Simulation summary

Sb<sub>4</sub>S<sub>2</sub>TeSeCl<sub>4</sub> in Cm
functional: TASK
hole effective mass (harmonic mean over directions): 1.480 mₑ

alpha-BeO, uniaxial strain ∥ [1-100]: -2.4%
functional: r²SCAN
hole effective mass (harmonic mean over directions): 1.111 mₑ
total energy per atom referenced to zero strain: 5.466 meV atom⁻¹
σ<sub>uniaxial</sub> (tensile > 0): -10.18 GPa

Ba<sub>4</sub>CdO<sub>5</sub> in I4/m, using the Ba<sub>4</sub>SrO<sub>5</sub> cell parameters
functional: HSE
remark: doubtful
hole effective mass (harmonic mean over directions): 2.410 mₑ

C<sub>6</sub>H<sub>12</sub>O<sub>6</sub>Re<sub>2</sub>S<sub>2</sub> in P-1, pressurized to 2 GPa
functional: rVV10
remark: doubtful
hole effective mass (harmonic mean over directions): 5.487 mₑ

C<sub>4</sub>H<sub>12</sub>Cl<sub>2</sub>CoN<sub>20</sub> in P4nc, pressurized to 4 GPa
functional: r2SCAN+rVV10
remark: doubtful
hole effective mass (harmonic mean over directions): 1.214 mₑ

delafossite CuAlO<sub>2</sub> in R-3m, +2% [0001] uniaxial strain, lateral dimensions fixed
functional: r²SCAN
remark: doubtful: two programs disagree under PBEsol
hole effective mass (harmonic mean over directions): 2.026 mₑ
measured: unstrained CuAlO2 (delafossite 3R, R-3m): hole mass = 0.6 m_e (single crystal, in the basal plane, 300 K, ARPES)

chalcopyrite CuAlTe<sub>2</sub>, biaxial ε<sub>∥</sub> = +3%, (001) plane
functional: GLLB-SC
hole effective mass (harmonic mean over directions): 0.311 mₑ

PbCdSe<sub>2</sub> in P3m1
functional: vdW-DF3-opt1
hole effective mass (harmonic mean over directions): 0.993 mₑ

Ba<sub>3</sub>Be<sub>3</sub>As<sub>2</sub>PH<sub>3</sub> in R3, biaxial ε<sub>∥</sub> = +0.8%, (10-10) plane
functional: GGA-PBEsol
remark: doubtful: two programs disagree under PBEsol
hole effective mass (harmonic mean over directions): 1.766 mₑ

C<sub>5</sub>H<sub>9</sub>NO<sub>3</sub>S in P1
functional: rVV10
hole effective mass (harmonic mean over directions): 3.050 mₑ

B6NP5 in Pmm2, +1.5% biaxial strain in the (001) plane
functional: TASK
hole effective mass (harmonic mean over directions): 0.254 mₑ
median ħω of optical transitions: 7.019 eV

BaSrGeS4 in P21/m
functional: r²SCAN
hole effective mass (harmonic mean over directions): 0.724 mₑ

Rb<sub>2</sub>CaMgBi<sub>2</sub> in P-4m2
functional: LDA
hole effective mass (harmonic mean over directions): 0.680 mₑ

Na<sub>2</sub>SnCl<sub>4</sub>I<sub>2</sub> in I4/mmm
functional: r²SCAN
remark: doubtful
hole effective mass (harmonic mean over directions): 1.441 mₑ

cubic CsPbCl<sub>3</sub>, biaxial ε<sub>∥</sub> = -2%, (001) plane
functional: SCAN
hole effective mass (harmonic mean over directions): 0.181 mₑ
total energy per atom referenced to zero strain: 7.333 meV atom⁻¹
avg. in-plane stress (+ = tension): -1.455 GPa

C<sub>2</sub>N<sub>2</sub>S<sub>2</sub>Se in Pnma
functional: rVV10
hole effective mass (harmonic mean over directions): 2.271 mₑ

Ca2Ga2O5 in Ima2, -2% biaxial strain in the (001) plane
functional: GGA-PBEsol
remark: doubtful
hole effective mass (harmonic mean over directions): 0.962 mₑ

Be<sub>2</sub>SnGeAs<sub>4</sub> in I-4
functional: r²SCAN
hole effective mass (harmonic mean over directions): 0.182 mₑ

CdMnTe2 in Cm, -2% biaxial strain in the (001) plane
functional: GGA-PBEsol
remark: doubtful
hole effective mass (harmonic mean over directions): 0.331 mₑ

Kr in P63/mmc, at 1.5 GPa
functional: rVV10
hole effective mass (harmonic mean over directions): 1.387 mₑ

Al<sub>2</sub>SnS in I-42d
functional: TM
hole effective mass (harmonic mean over directions): 1.000 mₑ

MgInCoCl<sub>6</sub> in P312
functional: r²SCAN
hole effective mass (harmonic mean over directions): 0.443 mₑ

Cd3Se2Te in P3m1
functional: OFR2
hole effective mass (harmonic mean over directions): 0.178 mₑ

HfSeH<sub>2</sub> in R3m
functional: r²SCAN
remark: doubtful
hole effective mass (harmonic mean over directions): 0.918 mₑ

Cd<sub>6</sub>HgS<sub>7</sub> in R3m
functional: r²SCAN
hole effective mass (harmonic mean over directions): 0.367 mₑ

Sn<sub>3</sub>Cl<sub>4</sub>Br<sub>2</sub> in P-3m1
functional: rev-vdW-DF2
hole effective mass (harmonic mean over directions): 1.676 mₑ

Sb2Ga3As5 in Imm2
functional: r²SCAN
hole effective mass (harmonic mean over directions): 0.350 mₑ

Sr₂MoCdO₆ in No. 225, lattice parameters set to Sr₂UCdO₆ values
functional: HSE
remark: doubtful
hole effective mass (harmonic mean over directions): 1.752 mₑ

InGaP<sub>2</sub> in P3m1
functional: GGA-PBEsol
hole effective mass (harmonic mean over directions): 0.191 mₑ

KAuCdSe<sub>2</sub> in P2/c
functional: mBEEF
hole effective mass (harmonic mean over directions): 0.875 mₑ

InTlCl<sub>6</sub> in R-3
functional: r²SCAN
remark: doubtful
hole effective mass (harmonic mean over directions): 1.315 mₑ

CsAlAsH in P3m1, +2.4% equibiaxial strain in (0001), other strain components zero
functional: TM
hole effective mass (harmonic mean over directions): 1.143 mₑ
total energy per atom referenced to zero strain: 8.585 meV atom⁻¹
avg. in-plane stress (+ = tension): 2.333 GPa